Simulation summary

Formula  Symmetry  experiment  Theory  Average volume per atom [A^3/atom]
Ca4MnO5  No. 12  -  r2SCAN+U  13.2
lead metagermanate  No. 148  PbGeO3 (P2/c): volume = 15.95 Å³/atom (diffraction)  HSE06+D3  14.7
Ti3ON3  I-43m  -  DFT-r2SCAN  10.7
iota-phase Ce7O12  -  volume = 15.64 Å³/atom (diffraction)  r2SCAN+rVV10  15.4
La2ZnRhO6  P21/c  volume = 12.50 Å³/atom (diffraction)  DFT-r2SCAN  12.5
Cd3PCl3  Pm  Cd3PCl3 (P-3m1): volume = 25.71 Å³/atom (diffraction)  DFT-r2SCAN  30.1
AgSn2As3  No. 9  -  r2SCAN+rVV10  27.4
Sr4LaTe5  No. 87  -  r2SCAN+rVV10  36.0
Lu2W3O12  Pbcn  -  DFT-r2SCAN  20.2
FePd15Cu4  No. 123  -  DFT-r2SCAN  14.2
Ca3Al2As4  No. 15  -  DFT-HSE06  24.3
columbite cobalt niobate  -  volume = 11.32 Å³/atom (diffraction)  r2SCAN+U  11.4
TiAl3C3  No. 194  -  DFT-r2SCAN  10.9
orthorhombic ZnSnN2  Pna21  -  r2SCAN+rVV10  13.3
potassium tetratitanate  No. 12  -  r2SCAN+rVV10  13.1
Ag3SbO4  No. 91  -  DFT-r2SCAN  13.9
YInS3  No. 62  -  DFT-HSE06  22.0
Y3Pd5  Cmcm  -  DFT-r2SCAN  19.7
Mg2Zn3TeS4  No. 119  -  DFT-HSE06  22.8
BaMg2S3  No. 71  -  r2SCAN+rVV10  22.9
Mg2CdS3  No. 36  -  r2SCAN+rVV10  23.3
HfZrGe4  Amm2  -  DFT-r2SCAN  18.0
Nb4SiC3  No. 194  -  r2SCAN+rVV10  12.5
Pb2PtO6  No. 58  -  DFT-r2SCAN  13.9
LiSmTe2  No. 166  -  DFT-r2SCAN  30.0
Sc2FeSi2  No. 12  -  DFT-r2SCAN  16.4
Ca5Ga2As6  No. 55  volume = 23.90 Å³/atom (diffraction)  DFT-r2SCAN  23.9
molybdenum ditelluride  No. 11  MoTe2 (P63/mmc): volume = 24.96 Å³/atom (diffraction)  r2SCAN+rVV10  26.1
HfFe6Ge6  No. 191  volume = 13.47 Å³/atom (diffraction)  DFT-r2SCAN  13.8
Ag5Te4  No. 87  -  r2SCAN+rVV10  23.8
Y2ZrN3  No. 71  -  DFT-r2SCAN  13.6
TlICl4  No. 140  -  DFT-r2SCAN  33.1